First-principles data

Compound	Symmetry	Case	expt.	Theory	Result
Co₄HfNbSi₄	Cmmm, #65	+1.6% axial strain in the [100] direction	-	r2SCAN	lattice constant a 5.244 Å; lattice constant b 9.569 Å; lattice constant c 5.153 Å; density 7.955 g/cm³; mean distance to the nearest neighbour 2.335 Å; shortest distance from Si to its first shell of neighbours 2.211 Å
BaScLiSSe₂	Cmcm, #63	-1% equibiaxial strain in (100)	-	r2SCAN	lattice constant a 4.119 Å; lattice constant b 13.63 Å; lattice constant c 9.919 Å; density 4.524 g/cm³; mean distance to the nearest neighbour 2.571 Å; shortest distance from S to its first shell of neighbours 2.359 Å
ScCu₂Al₃	P6/mmm, #191	-	-	r2SCAN	lattice constant a 5.201 Å; lattice constant c 3.988 Å; density 4.496 g/cm³; mean distance to the nearest neighbour 2.581 Å
Rb₃Al₂GaBi₃H₃	R3, #146	+3% axial strain in the [1-100] direction	-	HSE06	lattice constant a 7.975 Å; lattice constant c 19.11 Å; density 4.880 g/cm³; mean distance to the nearest neighbour 2.216 Å; mean transverse strain -0.858 %
ZrPtSi	Pnma, #62	-	a = 6.597, b = 3.902, c = 7.539 Å (quoted from experiment, on the paper's own axes)	r2SCAN	lattice constant a 6.630 Å; lattice constant b 3.913 Å; lattice constant c 7.567 Å; density 10.64 g/cm³; mean distance to the nearest neighbour 2.579 Å
MgHgO2	R-3m	+2% uniaxial strain along [1-100]	-	HSE06	lattice constant a 3.261 Å; lattice constant c 18.04 Å; density 7.805 g/cm³; mean distance to the nearest neighbour 2.017 Å; shortest distance from Mg to its first shell of neighbours 2.122 Å; longest distance from Mg to its first shell of neighbours 2.154 Å
Sc2Co3Pt	R-3m	-	-	r2SCAN	lattice constant a 4.804 Å; lattice constant c 13.26 Å; density 8.683 g/cm³; mean distance to the nearest neighbour 2.583 Å
pentacopper silicide	P-62m, #189	-2% axial strain in the [11-20] direction	unstrained Cu5Si (cubic, P4332): density 7.9 g/cm³	r2SCAN	lattice constant a 4.421 Å; lattice constant c 4.140 Å; density 8.339 g/cm³; mean distance to the nearest neighbour 2.483 Å; shortest distance from Cu to its first shell of neighbours 2.464 Å; longest distance from Cu to its first shell of neighbours 2.599 Å
Mg3ZnO4	Pm-3m	at 15 GPa	-	r2SCAN	lattice constant a 4.117 Å; density 4.814 g/cm³; mean distance to the nearest neighbour 2.059 Å; shortest distance from Mg to its first shell of neighbours 2.059 Å; longest distance from Mg to its first shell of neighbours 2.059 Å; change in volume -7.037 %
CsK₂Br₃	Immm, #71	pressure: 2 GPa	-	r2SCAN	lattice constant a 4.609 Å; lattice constant b 6.688 Å; lattice constant c 14.17 Å; density 3.429 g/cm³; mean distance to the nearest neighbour 3.211 Å; shortest distance from Br to its first shell of neighbours 3.165 Å
CuPt4	I4/m	-	-	r2SCAN	lattice constant a 6.137 Å; lattice constant c 3.885 Å; density 19.16 g/cm³; mean distance to the nearest neighbour 2.702 Å; mean distance from Cu to its 12 nearest neighbours 2.739 Å
Ir4As4TeSe3	R3	-	-	HSE06	lattice constant a 8.529 Å; lattice constant c 10.30 Å; density 11.00 g/cm³; mean distance to the nearest neighbour 2.457 Å
Si5Ge3Sn2	R3m	at 2 GPa	-	r2SCAN	lattice constant a 4.018 Å; lattice constant c 49.39 Å; density 4.297 g/cm³; mean distance to the nearest neighbour 2.414 Å; shortest distance from Ge to its first shell of neighbours 2.381 Å; longest distance from Ge to its first shell of neighbours 2.622 Å
tetragonal perovskite potassium metaniobate	-	+2% axial strain in the [001] direction	unstrained KNbO3 (orthorhombic, Amm2): density 4.621 g/cm³ (single crystal); unstrained KNbO3 (tetragonal, P4mm): a = 3.997, c = 4.063 Å	r2SCAN	lattice constant a 3.962 Å; lattice constant c 4.189 Å; density 4.545 g/cm³; mean distance to the nearest neighbour 2.086 Å; shortest distance from Nb to its first shell of neighbours 1.831 Å; longest distance from Nb to its first shell of neighbours 2.358 Å
Pt₃TeS₂Se₃	Cm, #8	-	-	r2SCAN+rVV10	lattice constant a 12.45 Å; lattice constant b 3.719 Å; lattice constant c 8.341 Å; density 8.811 g/cm³; mean distance to the nearest neighbour 2.473 Å; β of the conventional cell 98.40 °
Ag2HgSnS3Se	Cm	-	-	r2SCAN	lattice constant a 8.290 Å; lattice constant b 8.166 Å; lattice constant c 7.298 Å; density 5.781 g/cm³; mean distance to the nearest neighbour 2.490 Å; β of the conventional cell 124.3 °
RhPdAs	P4/nmm, #129	-	-	r2SCAN	lattice constant a 3.885 Å; lattice constant c 6.175 Å; density 10.13 g/cm³; mean distance to the nearest neighbour 2.413 Å
V₂MoO₈	Cmm2, #35	-	a = 3.62, b = 19.4, c = 4.13 Å (diffraction, on the paper's own axes)	r2SCAN	lattice constant a 3.641 Å; lattice constant b 19.15 Å; density 3.745 g/cm³; mean distance to the nearest neighbour 1.719 Å; longest distance from V to its first shell of neighbours 2.006 Å
δ-tungsten mononitride	P-6m2, #187	-	a = 2.893, c = 2.826 Å (simple hexagonal, 298 K), density 15940 kg/m³ (hexagonal)	r2SCAN	lattice constant a 2.857 Å; lattice constant c 2.900 Å; density 16.03 g/cm³; mean distance to the nearest neighbour 2.196 Å; mean distance from N to its 6 nearest neighbours 2.196 Å
Hf3Zn2In	P4/mmm	+0.5% uniaxial strain along [001]	-	r2SCAN	lattice constant a 3.033 Å; lattice constant c 12.35 Å; density 11.42 g/cm³; mean distance to the nearest neighbour 2.893 Å; shortest distance from In to its first shell of neighbours 3.033 Å; longest distance from In to its first shell of neighbours 3.178 Å
YAgSeTe	R-3m, #166	-	-	r2SCAN	lattice constant a 4.604 Å; lattice constant c 35.72 Å; density 6.128 g/cm³; mean distance to the nearest neighbour 2.816 Å
HfTi2Rh2NiAl3	Amm2	-	-	r2SCAN	lattice constant a 3.104 Å; lattice constant b 12.43 Å; lattice constant c 7.101 Å; density 7.512 g/cm³; mean distance to the nearest neighbour 2.541 Å
CuGa₂AsSe₂	I-4m2, #119	-	-	r2SCAN	lattice constant a 3.963 Å; lattice constant c 16.93 Å; density 5.446 g/cm³; mean distance to the nearest neighbour 2.419 Å; mean distance from Se to its 4 nearest neighbours 2.430 Å
1T-platinum disulphide	P-3m1, #164	-	a = 3.54, c = 5.02 Å (CdI2 type (C6)), density 7.66 g/cm³ (hexagonal, powder)	r2SCAN+D3(BJ)	lattice constant a 3.552 Å; lattice constant c 5.088 Å; density 7.743 g/cm³; mean distance to the nearest neighbour 2.387 Å; mean distance from S to its 3 nearest neighbours 2.387 Å
calcium dioxide	C2/c, #15	-	CaO2 (I4/mmm): density 3.23 g/cm³	r2SCAN	lattice constant a 7.086 Å; lattice constant b 3.557 Å; lattice constant c 6.691 Å; density 3.242 g/cm³; mean distance to the nearest neighbour 1.789 Å; β of the conventional cell 118.9 °
GaAlP₂	P3m1, #156	+1% axial strain in the [11-20] direction	-	r2SCAN	lattice constant a 3.852 Å; lattice constant c 6.335 Å; density 3.215 g/cm³; mean distance to the nearest neighbour 2.363 Å; shortest distance from Ga to its first shell of neighbours 2.365 Å; longest distance from Ga to its first shell of neighbours 2.373 Å
GaAl₄N₅	I4/m, #87	-	-	r2SCAN	lattice constant a 6.446 Å; lattice constant c 4.073 Å; density 4.861 g/cm³; mean distance to the nearest neighbour 2.010 Å; shortest distance from Ga to its first shell of neighbours 2.037 Å; longest distance from Ga to its first shell of neighbours 2.081 Å
InGa2P3	P3m1	-1.6% biaxial strain in the (0001) plane	-	r2SCAN	lattice constant a 3.895 Å; lattice constant c 9.814 Å; density 4.472 g/cm³; mean distance to the nearest neighbour 2.376 Å; shortest distance from Ga to its first shell of neighbours 2.345 Å; longest distance from Ga to its first shell of neighbours 2.379 Å
Ba₂Cu₃O₅	Cmmm, #65	-	-	PBEsol	lattice constant a 3.960 Å; lattice constant b 19.34 Å; lattice constant c 3.816 Å; density 6.196 g/cm³; mean distance to the nearest neighbour 2.066 Å
HfTaNb₂C₄	Cmmm, #65	-	-	r2SCAN	lattice constant a 6.388 Å; lattice constant b 9.016 Å; lattice constant c 3.190 Å; density 10.72 g/cm³; mean distance to the nearest neighbour 2.241 Å
Sc₂ZnAl₃	R-3m, #166	+0.75% equibiaxial strain in (0001)	-	r2SCAN	lattice constant a 5.379 Å; lattice constant c 12.77 Å; density 3.679 g/cm³; mean distance to the nearest neighbour 2.784 Å; shortest distance from Sc to its first shell of neighbours 3.085 Å; longest distance from Sc to its first shell of neighbours 3.287 Å
tristrontium diphosphide	P-3m1, #164	-	Sr3P2 (phase not stated): density 2.68 g/cm³	PBEsol	lattice constant a 5.085 Å; lattice constant c 6.576 Å; density 3.663 g/cm³; mean distance to the nearest neighbour 3.056 Å; mean distance from P to its 8 nearest neighbours 3.172 Å